Calculated properties

## cubic tin(IV) bromide (P4̄3m, no. 215)
PET-OMat-S+D3(BJ) (machine-learned potential) results
bulk modulus: 6 GPa

## orthorhombic Mn₅Au₄Si₆ (Immm, no. 71)
PBE results
cell length a: 3.651 Å
lattice constant b: 10.74 Å
lattice constant c: 11.23 Å

## NbMoO5 (Amm2), +2% biaxial strain in the (010) plane
PBEsol results
cell length a: 3.871 Å
lattice constant b: 3.786 Å
lattice constant c: 13.12 Å
crystal density: 4.643 g/cm3
mean NN distance: 1.903 Å
minimum first-shell distance around O: 1.815 Å

## Al5NP4 (Imm2)
PBE+D3 results
lowest q = 0 optical phonon frequency ν_opt (minus sign if imaginary): 107.8 cm^-1

## hexagonal Be₅Sc (P6/mmm, no. 191), (0001) in-plane biaxial strain of -1.5%
LDA results
density of states N(E) averaged over approximately E_F ± 0.2 eV: 0.282 states/eV per atom
E_strained − E_unstrained: 3.830 meV atom⁻¹
avg. in-plane stress (+ = tension): -4.276 GPa

## orthorhombic calcium iridate (Cmcm, no. 63), under biaxial strain of +1.6% in the (001) plane, other dimensions fixed
PBEsol results
magnetic moment: 0.11 Bohr magnetons per atom
experiment: unstrained CaIrO3 (Cmcm): saturation moment per atom = 0.008 μB (polycrystal, 5 K, SQUID magnetometry)

## orthorhombic ZrTa₂MoSi₈ (C222, no. 21)
WC results
calculated band gap E_g: 0.00 eV

## tetragonal CdPbO₂ (P4mm, no. 99)
MACE-MPA-0+D3(BJ) (machine-learned potential) results
volume per atom: 17.9 Å³ per atom

## monoclinic VPtTe₄ (P2/m, no. 10)
LDA results
magnetic moment: 0.25 Bohr magnetons per atom

## D1a MoNi₄, (001) in-plane biaxial strain of +1.5%
PBE results
volume per atom: 11.8 Å³ per atom
experiment: unstrained MoNi4 (I4/m): volume = 11.66 Å³/atom (diffraction)

## monoclinic ordered Ge₀.₅Si₂.₅N₄ (Pm, no. 6), (001) in-plane biaxial strain of -0.8%
GFN1-xTB (tight binding) results
volume per atom: 11.5 Å³ per atom

## α-cristobalite silica (P4₁2₁2, no. 92)
PBEsol results
bulk modulus: 14 GPa
experiment: bulk modulus = 11.5 GPa (α-cristobalite (cristobalite I))

## rhombohedral ordered Sc₀.₇₅Al₀.₂₅N (R3̄m, no. 166), -1.5% axial strain along [112̄0] at fixed cross-section
LAK results
remark: doubtful
electron band mass: 0.33 m0

## MgZnO2 (P4/mmm), -4.5% uniaxial strain along [100]
PBEsol results
lattice constant c: 4.307 Å
crystal density: 5.402 g/cm3
mean NN distance: 2.085 Å
minimum first-shell distance around Mg: 2.085 Å
largest Mg–ligand distance in the first coordination shell: 2.153 Å
mean strain normal to the load axis: 1.196 %

## trigonal PbSi₃C₃Sn (P3m1, no. 156)
rVV10 results
cell length a: 3.161 Å
lattice constant c: 14.47 Å
crystal density: 5.920 g/cm3
mean NN distance: 2.081 Å
minimum first-shell distance around C: 1.915 Å
largest C–ligand distance in the first coordination shell: 1.933 Å

## orthorhombic ordered Sn₀.₁₂₅Si₀.₃₇₅Ge₀.₅ (Amm2, no. 38), (001) in-plane biaxial strain of -3%
LDA results
lowest q = 0 optical phonon frequency ν_opt (minus sign if imaginary): 43.40 cm^-1

## tetragonal Zn₄As₂S (P4/mmm, no. 123)
PBEsol results
remark: doubtful
density of states N(E) averaged over approximately E_F ± 0.2 eV: 0.315 states/eV per atom

## orthorhombic YScAlN₃ (Imm2, no. 44)
revPBE results
remark: doubtful
electron band mass: 0.30 m0

## hexagonal RbNaBeF₄ (P6₃, no. 173)
MS2 results
remark: doubtful
orientationally averaged effective hole mass (harmonic average): 7.033 m0

## orthorhombic SrPbHf₂Se₆ (Amm2, no. 38)
r²SCAN results
calculated band gap E_g: 0.83 eV

## hexagonal Mn₄HgPb (P6̄m2, no. 187), under biaxial strain of +2.4% in the (101̄0) plane, other dimensions fixed
revTPSS results
calculated band gap E_g: 0.00 eV

## cubic YAu₂Cd (Fm3̄m, no. 225)
r²SCAN results
remark: without LO-TO splitting
highest phonon wavenumber at q = 0 (without LO–TO splitting): 153 cm^-1

## monoclinic ordered Sn₀.₃₁₂₅Ge₀.₆₈₇₅ (Pm, no. 6), (001) in-plane biaxial strain of +0.8%
PET-OMat-S (machine-learned potential) results
E_strained − E_unstrained: 1.181 meV atom⁻¹
avg. in-plane stress (+ = tension): 0.841 GPa

## TiNbRu2 (P4/mmm), -1% biaxial strain in the (001) plane
WC results
density of states N(E) averaged over approximately E_F ± 0.2 eV: 0.891 states/eV per atom
mean carrier speed at the Fermi energy: 3.534 10⁵ m/s